DFT results

GFN1-xTB (tight binding) gives C6 Si5 Sn1 (space group Pm, no. 6) a bulk modulus of 197 GPa.

DFT (LDA) gives Mg1 N2 Si1 (space group R3m, no. 160) a bulk modulus of 168 GPa. When Mg1 N2 Si1 (Pna21) is measured, the bulk modulus is 184 GPa (powder).